DFT results

K₂Hg₇ [P3̄m1]
functional: r2SCAN
unit cell dimension a: 6.942 Å
cell length c: 6.351 Å
experiment: a = 6.718, c = 6.413 Å (Rietveld refinement of powder diffraction data)

Pca2₁ HfO₂ with 9.38% Pb on cation sites, compensated by vacancies on 4.69% of O sites, zero stress, one Hf₂₉Pb₃O₆₁ special quasirandom structure (SQS)
functional: LDA
remark: not checked against measurements
a-axis length: 5.227 Å
lattice constant b: 4.968 Å
cell length c: 5.060 Å

wurtzite-phase AlN in which phosphorus occupies 4.17% of the anion positions, unstrained Al₄₈P₂N₄₆ supercell
functional: r2SCAN
remark: not checked against measurements
a-axis length: 3.139 Å
cell length c: 5.025 Å

TaN [P6̄m2], WC-type, at a hydrostatic pressure of 8 GPa
functional: RPBE
unit cell dimension a: 2.939 Å
cell length c: 2.893 Å

Pca2₁ Hf₀.₂₅Zr₀.₇₅O₂ with 6.25% Ba on cation sites, compensated by vacancies on 3.12% of O sites, zero stress, one Zr₂₃Hf₇Ba₂O₆₂ special quasirandom structure (SQS)
functional: LDA
remark: not checked against measurements
a-axis length: 5.248 Å
lattice constant b: 5.001 Å
cell length c: 5.080 Å

Pca2₁ Hf₀.₅Zr₀.₅O₂ with 18.8% Sb on cation sites, compensated by vacancies on 4.69% of O sites, zero stress, one Hf₁₃Zr₁₃Sb₆O₆₁ special quasirandom structure (SQS)
functional: PBEsol
remark: not checked against measurements
a-axis length: 5.316 Å
lattice constant b: 5.080 Å
cell length c: 5.116 Å

polar orthorhombic (Pca21) ZrO2 with Ti on 25% of the cation sites, stress-free, one quasi-random Zr24Ti8O64 cell
functional: LDA
remark: not checked against measurements
a-axis length: 5.155 Å
lattice constant b: 4.927 Å
cell length c: 4.963 Å

yttrium-doped wurtzite Al₀.₇₅Sc₀.₂₅N (16.7% of cation sites), film orientation (0001), -1% biaxial strain, Al₂₈Sc₁₂Y₈N₄₈ simulation cell, one quasi-random structure
functional: r²SCAN+rVV10
remark: not checked against measurements
a-axis length: 3.318 Å
cell length c: 5.125 Å

anatase TiO2 with 1 Be for Ti and 2 F for O in 8 formula units, lowest arrangement found, stress-free, space group P1, the ideal anatase cell's axes a ≤ b
functional: LDA
remark: not checked against measurements
unit-cell dimension a: 3.706 Å
lattice parameter b: 3.781 Å
unit-cell dimension c: 9.395 Å
volume per f.u.: 32.91 Å3
maximum deviation of the cell angles from 90°: 0.6 deg

cation-codoped polar orthorhombic HfO₂ containing Gd (6.25% of cation sites) and Ta (6.25% of cation sites), zero stress, one Hf₂₈Gd₂Ta₂O₆₄ special quasirandom structure (SQS)
functional: PBEsol
remark: not checked against measurements
a-axis length: 5.240 Å
lattice constant b: 5.036 Å
cell length c: 5.058 Å

w-Al₀.₅₄₆Sc₀.₄₅₄N with a 180° domain wall on (213̄0), IDB* domain wall, kink-to-kink distance 2½ cells, step carried by the kinks already present, one random site decoration over 216 sites
functional: r²SCAN+rVV10
a-axis lattice constant of the single-domain state: 3.328 Å
single-domain lattice constant c: 4.968 Å

rock salt Al0.75Sc0.25N with Y on 16.7% of the cation sites, stress-free, one quasi-random Al28Sc12Y8N48 cell
functional: r2SCAN
remark: not checked against measurements
a-axis length: 4.352 Å

layered hexagonal (held flat) AlN with Mg on 16.7% of the cation sites and Zr on 16.7% of the cation sites, stress-free, one quasi-random Al32Mg8Zr8N48 cell
functional: LDA
remark: not checked against measurements
a-axis length: 3.399 Å
cell length c: 4.256 Å

Pca2₁ Hf₀.₅Zr₀.₅O₂ with 18.8% Ga on cation sites, compensated by vacancies on 4.69% of O sites, zero stress, one Hf₁₃Zr₁₃Ga₆O₆₁ special quasirandom structure (SQS)
functional: HSE06
remark: not checked against measurements
a-axis length: 5.234 Å
lattice constant b: 5.016 Å
cell length c: 5.071 Å

polar orthorhombic (Pca21) ZrO₂ with N on 6.25% of the anion sites and compensating vacancies on 3.12% of the O sites, unstrained Zr₃₂O₅₈N₄ supercell
functional: PBEsol
remark: not checked against measurements; the polar phase is strongly distorted; a more distorted form of the stress-free polar phase is lower
a-axis length: 5.206 Å
lattice constant b: 5.074 Å
cell length c: 5.097 Å

wz-GaN:Mg,Ge with 16.7% Mg and 16.7% Ge as percentages of all cation sites, zero stress, one Ga₃₂Mg₈Ge₈N₄₈ special quasirandom structure (SQS)
functional: r2SCAN
remark: not checked against measurements
a-axis length: 3.204 Å
cell length c: 5.194 Å

SrNi2Ge2 [I4/mmm]
functional: r2SCAN
unit cell dimension a: 4.147 Å
cell length c: 10.370 Å
experiment: a = 4.178, c = 10.252 Å (ThCr2Si2 type, polycrystal, powder X-ray diffraction)

rs-AlN with 16.7 cation% In, zero stress, one Al₄₀In₈N₄₈ special quasirandom structure (SQS)
functional: PBEsol
remark: not checked against measurements
a-axis length: 4.171 Å

dysprosium-doped wurtzite GaN (8.33% of cation sites), zero stress, one Ga₄₄Dy₄N₄₈ special quasirandom structure (SQS)
functional: r2SCAN
remark: not checked against measurements
a-axis length: 3.239 Å
cell length c: 5.225 Å

YAl [Pm-3m]
functional: RPBE
unit cell dimension a: 3.636 Å
experiment: a = 3.754 Å (CsCl type, 298 K)

wurtzite Al0.67Sc0.33N with Gd on 16.7% of the cation sites, stress-free, one quasi-random Al24Sc16Gd8N48 cell
functional: r²SCAN+rVV10
remark: not checked against measurements
a-axis length: 3.402 Å
cell length c: 5.062 Å

w-Al₀.₅₀₀Mg₀.₂₅₀Zr₀.₂₅₀N with a 180° domain wall on (101̄0), zigzag inversion domain boundary (IDB*), single random configuration of 216 sites
functional: r²SCAN+rVV10
a-axis lattice constant of the single-domain state: 3.326 Å
single-domain lattice constant c: 5.018 Å

wz-AlN:Mg,Zr with 4.17% Mg and 4.17% Zr as percentages of all cation sites, zero stress, one Al₄₄Mg₂Zr₂N₄₈ special quasirandom structure (SQS)
functional: PBEsol
remark: not checked against measurements
a-axis length: 3.147 Å
cell length c: 4.999 Å

calcium and silicon co-doped zinc blende AlN, 8.33 at.% Ca and 8.33 at.% Si on the cation sublattice, zero stress, one Al₄₀Ca₄Si₄N₄₈ special quasirandom structure (SQS)
functional: r2SCAN
remark: not checked against measurements
a-axis length: 4.421 Å

polar orthorhombic (Pca21) Hf₀.₅Zr₀.₅O₂ with Ce on 18.8% of the cation sites, zero stress, one Hf₁₃Zr₁₃Ce₆O₆₄ special quasirandom structure (SQS)
functional: HSE06
remark: not checked against measurements
a-axis length: 5.309 Å
lattice constant b: 5.126 Å
cell length c: 5.150 Å

TlCu2Se2 [I4/mmm]
functional: r2SCAN
unit cell dimension a: 3.854 Å
cell length c: 14.321 Å
experiment: a = 3.857, c = 14.041 Å (300 K, powder X-ray diffraction)

polar orthorhombic (Pca2_1) Hf₀.₅Zr₀.₅O₂, Mg on 3.12% of cation sites, compensating O vacancies on 1.56% of O sites, uncompensated O vacancies on 3.12% of O sites, zero stress, one Zr₁₆Hf₁₅MgO₆₁ special quasirandom structure (SQS)
functional: LDA
remark: not checked against measurements
a-axis length: 5.167 Å
lattice constant b: 4.993 Å
cell length c: 5.015 Å

wurtzite AlN with Zn on 8.33% of the cation sites and O on 8.33% of the anion sites, stress-free, one quasi-random Al44Zn4N44O4 cell
functional: r²SCAN+rVV10
remark: not checked against measurements
a-axis length: 3.112 Å
cell length c: 4.991 Å

polar orthorhombic (Pca21) Hf0.5Zr0.5O2 with Cr on 6.25% of the cation sites and compensating vacancies on 1.56% of the O sites, stress-free, one quasi-random Hf15Zr15Cr2O63 cell
functional: r2SCAN
remark: not checked against measurements
a-axis length: 5.259 Å
lattice constant b: 5.042 Å
cell length c: 5.064 Å

rutile TiO2 with 1 Pb for Ti and 2 F for O in 8 formula units, lowest arrangement found, stress-free, space group Imm2, the ideal rutile cell's axes a ≤ b
functional: PBEsol
remark: not checked against measurements
unit-cell dimension a: 4.991 Å
lattice parameter b: 4.991 Å
unit-cell dimension c: 2.972 Å
volume per f.u.: 36.38 Å3
maximum deviation of the cell angles from 90°: 10.6 deg

TiNi₂Cu [Pmmn], axes labelled so that a is shorter than b
functional: RPBE
unit cell dimension a: 4.2766 Å
lattice parameter b: 5.2425 Å
cell length c: 4.4749 Å
experiment: a = 5.067, b = 4.216, c = 4.495 Å (on the paper's own axes)

skutterudite SrRu₄Sb₁₂
functional: r2SCAN
unit cell dimension a: 9.356 Å
experiment: a = 9.289 Å (powder, X-ray diffraction)